{"formula": "GaFeMn3S6", "sg": "P63", "xc": "DFT-HSE06", "largest local moment [μ_B]": 4.25, "μ_0M [T]": 0.00}
{"formula": "Co2BeSi", "sg": "Fm-3m", "xc": "PBEsol, Reuss's bound at 300 K", "Reuss lower bound on the bulk modulus at T = 300 K from GGA-PBEsol [GPa]": 234.7}
{"formula": "Co4Cs3Se4Cl2", "sg": "I4/mmm", "xc": "r²SCAN+rVV10", "remark": "the magnetic order is undecided", "largest local moment [μ_B]": 2.16, "μ_0M [T]": 0.00, "magnitude of the spin polarization at the Fermi level [%]": 0.0, "min(E_non-FM) − E_FM [meV per magnetic atom]": -4}
{"formula": "PbMn15O16", "sg": "I-42m", "xc": "r²SCAN+U", "cell volume per atom [A^3/atom]": 13.6}
{"formula": "Ir4Mg3Li9", "sg": "P-43m", "case": "non-spin-polarized", "xc": "DFT-r2SCAN", "E_f [eV/atom]": -0.09}
{"formula": "GaCuMn2", "sg": "F-43m", "xc": "r²SCAN+rVV10", "E_f [eV/atom]": -0.16}
{"formula": "Cr5K2S8", "sg": "R-3m", "xc": "DFT-PBE", "mass density [g/cm^3]": 3.11, "formation energy with respect to competing phases [meV per atom]": 143, "crystal binding energy relative to isolated atoms [eV/atom]": 3.85, "density of states at the Fermi level [per eV per atom]": 0.62}
{"formula": "Li2Mn2OS2", "sg": "Cmce", "xc": "DFT-r2SCAN", "theoretical lowest direct bandgap [eV]": 1.56}
{"formula": "Li2MnO3", "sg": "Immm", "xc": "DFT-r2SCAN", "largest local moment [μ_B]": 2.48, "μ_0M [T]": 0.00, "min(E_non-FM) − E_FM [meV per magnetic atom]": -50, "experimental value": "Li2MnO3 (C2/m): ordered moment = 2.345 μB (for Mn, 6 K, neutron powder diffraction)"}
{"formula": "LiAcTc2O6", "sg": "R-3", "xc": "DFT-r2SCAN", "mass density [g/cm^3]": 7.27, "formation energy with respect to competing phases [meV per atom]": 43, "crystal binding energy relative to isolated atoms [eV/atom]": 5.74}
{"formula": "Ir3Y2Li", "sg": "P63/mmc", "xc": "DFT-r2SCAN", "modulus of elasticity in shear [GPa]": 32.8, "E-modulus [GPa]": 91.6}
{"formula": "Rb2SnC2O6", "sg": "R-3m", "xc": "DFT-r2SCAN", "magnetic moment [μB per atom]": 0.00}
{"formula": "Nb5Al4C5N4", "sg": "R3m", "xc": "DFT-r2SCAN", "E_f [eV/atom]": -0.98}
{"formula": "Mo4Pr2O15", "sg": "P-1", "xc": "r²SCAN+rVV10", "incompressibility [GPa]": 62}
{"formula": "CrAg2F6", "sg": "P1", "xc": "r²SCAN+U", "E_f [eV/atom]": -2.04}
{"formula": "Al5In3Be4S16", "sg": "P1", "xc": "a fit to the RPA's screening (on r²SCAN's bands)", "screening parameter μ [Å⁻¹]": 1.24}